Calculated properties

β-dichromium nitride in P-31m, No. 162 was studied in DFT (PBE), where its largest atomic moment equals 0.91 μB, its magnetisation equals 0.00 T, its size of the spin polarisation at Fermi level equals 0.0 % and its lead of parallel spins over the best other order equals -6 meV per magnetic atom. PdSnF6 in R-3, No. 148 was studied in DFT (PBE), where its largest atomic moment equals 1.37 μB, its magnetisation equals 0.00 T and its lead of parallel spins over the best other order equals -14 meV per magnetic atom. Os2OCl8 in P-1, No. 2 was studied in HSE06+D3, where its largest atomic moment equals 1.02 μB, its magnetisation equals 0.00 T and its lead of parallel spins over the best other order equals -270 meV per magnetic atom. Within r2SCAN+U, Ni9O10 in C2/m, No. 12 is found to have a largest atomic moment of 1.66 μB and a lead of parallel spins over the best other order of -64.1 meV per magnetic atom. Within r2SCAN+U, KBaMo2O6 in F-43m, No. 216 is found to have a largest atomic moment of 1.51 μB, a magnetisation of 0.00 T and a lead of parallel spins over the best other order of -139 meV per magnetic atom. Within r2SCAN+U, Co2(SO4)2(OH)·H2O in P1 (remark: the magnetic order is undecided) is found to have a largest atomic moment of 2.93 μB, a magnetisation of 0.07 T and a lead of parallel spins over the best other order of 0.0 meV per magnetic atom. Within r2SCAN+U, Sr2CoWO6 in P21/c is found to have a largest atomic moment of 2.62 μB, a magnetisation of 0.00 T and a lead of parallel spins over the best other order of -9 meV per magnetic atom. When it is measured, the ordered moment is 2.35 μB (powder, for Co, 4 K, neutron diffraction). Within r2SCAN meta-GGA, copper sulfate in C2/c, No. 15 is found to have a largest atomic moment of 0.70 μB, a magnetisation of 0.00 T and a lead of parallel spins over the best other order of -2 meV per magnetic atom. Experimentally, CuSO4 (Pnma) has an ordered moment of 0.83 μB (for Cu, 4.2 K). Within r2SCAN meta-GGA, Pr2Ni17 in P63/mmc (remark: 4f moments left out) is found to have a largest atomic moment of 0.66 μB, a magnetisation of 0.44 T, a size of the spin polarisation at Fermi level of 66 % and a lead of parallel spins over the best other order of 19 meV per magnetic atom. U3Co2Ge7 in Cmmm, No. 65 was studied in r2SCAN meta-GGA, where its largest atomic moment equals 2.40 μB, its magnetisation equals 0.00 T, its size of the spin polarisation at Fermi level equals 0.0 % and its lead of parallel spins over the best other order equals -45 meV per magnetic atom. EuPtTlSn in Cmc21, No. 36 was studied in r2SCAN meta-GGA, where its largest atomic moment equals 6.83 μB, its magnetisation equals 0.84 T, its size of the spin polarisation at Fermi level equals 27 % and its lead of parallel spins over the best other order equals 4 meV per magnetic atom. Within r2SCAN+U, Ce3BiO4Cl4 in Pmm2 (remark: the magnetic order is undecided) is found to have a largest atomic moment of 0.94 μB, a magnetisation of 0.15 T and a lead of parallel spins over the best other order of 0.0 meV per magnetic atom. Within r2SCAN+U, Rb2NiAuF6 in P4/mmm is found to have a largest atomic moment of 1.72 μB, a magnetisation of 0.00 T and a lead of parallel spins over the best other order of -66 meV per magnetic atom. Mn2O3Br in R-3m, No. 166 was studied in DFT (PBE), where its largest atomic moment equals 2.95 μB, its magnetisation equals 0.57 T, its size of the spin polarisation at Fermi level equals 100 % and its lead of parallel spins over the best other order equals -69 meV per magnetic atom. Within r2SCAN meta-GGA, Li3Fe4Se4 in Cmm2, No. 35 is found to have a largest atomic moment of 3.07 μB, a magnetisation of 0.00 T, a size of the spin polarisation at Fermi level of 0.0 % and a lead of parallel spins over the best other order of -23 meV per magnetic atom. MnAsO4·H2O in C2/c was studied in r2SCAN+rVV10, where its largest atomic moment equals 3.26 μB, its magnetisation equals 0.00 T and its lead of parallel spins over the best other order equals -11 meV per magnetic atom. NaMnSnS4 in P2/m, No. 10 was studied in DFT (PBE), where its largest atomic moment equals 3.38 μB, its magnetisation equals 0.27 T, its size of the spin polarisation at Fermi level equals 52 % and its lead of parallel spins over the best other order equals 5 meV per magnetic atom. Within r2SCAN+U, iron oxychloride in Pmn21, No. 31 is found to have a largest atomic moment of 3.74 μB, a magnetisation of 0.00 T and a lead of parallel spins over the best other order of -213 meV per magnetic atom. Within DFT (PBE), GdTaWB6 in P6mm, No. 183 is found to have a largest atomic moment of 6.83 μB, a magnetisation of 0.89 T, a size of the spin polarisation at Fermi level of 17 % and a lead of parallel spins over the best other order of 0.0 meV per magnetic atom. Li11N4 in Pm was studied in r2SCAN meta-GGA (remark: the magnetic order is undecided), where its largest atomic moment equals 0.26 μB, its magnetisation equals 0.08 T, its size of the spin polarisation at Fermi level equals 78 % and its lead of parallel spins over the best other order equals 2 meV per magnetic atom. CsUOCl4 in P4/mcc was studied in r2SCAN meta-GGA, where its largest atomic moment equals 0.92 μB, its magnetisation equals 0.00 T and its lead of parallel spins over the best other order equals -8 meV per magnetic atom. Within r2SCAN meta-GGA, Mg3IrO6 in R-3 is found to have a largest atomic moment of 1.18 μB, a magnetisation of 0.00 T and a lead of parallel spins over the best other order of -60 meV per magnetic atom. Within r2SCAN+U, MgNi2MnO4 in P2 is found to have a largest atomic moment of 4.22 μB, a magnetisation of 0.30 T and a lead of parallel spins over the best other order of -69 meV per magnetic atom. Within r2SCAN meta-GGA, YbCrB4 in Cmmm (remark: the magnetic order is undecided) is found to have a largest atomic moment of 1.67 μB, a magnetisation of 0.00 T, a size of the spin polarisation at Fermi level of 0.0 % and a lead of parallel spins over the best other order of -78 meV per magnetic atom.